Simulation summary

NiAs-type MgTe [#194] (+2% (10$\bar{1}$0) biaxial strain) was studied in HSE06@PBE, where its calculated direct gap E$_{g}$,dir equals 2.724 eV. When unstrained MgTe (F-43m) is measured, the band gap is 3.5 eV (quoted in the Experimental column of Table 1).
Within PBE+U, rutile (TiO$_{2}$) is found to have a calculated direct gap E$_{g}$,dir of 2.146 eV. When it is measured, the smallest direct gap is 3.2 eV (rutile).
the gallium arsenide GaAs [#166] (in the unit cell of GaP) was studied in PBEsol (remark: doubtful: the gap is so narrow that the bands may be crossed or inverted), where its calculated direct gap E$_{g}$,dir equals 0.969 eV. As measured, unstrained GaAs (zincblende, F-43m) has a band gap of 1.42 eV (298 K).
Within PBEsol, the cesium thallium fluoride CsTlF$_{2}$ [#123] (in the unit cell of CsKF$_{2}$) is found to have a calculated direct gap E$_{g}$,dir of 3.278 eV.
InGaAl2N4 [P3m1] (under biaxial strain of +1% in the (0001) plane) was studied in HSEsol, where its calculated direct gap E$_{g}$,dir equals 2.297 eV.
Within PBEsol, the hafnium zirconium oxide HfZrO$_{4}$ [#4] is found to have a calculated direct gap E$_{g}$,dir of 3.747 eV.
Within PBE, the gallium aluminum arsenide GaAlAs$_{2}$ [#156] is found to have a calculated direct gap E$_{g}$,dir of 0.753 eV.
Within rev-vdW-DF2, MoSeTe [#186] is found to have a calculated direct gap E$_{g}$,dir of 1.232 eV.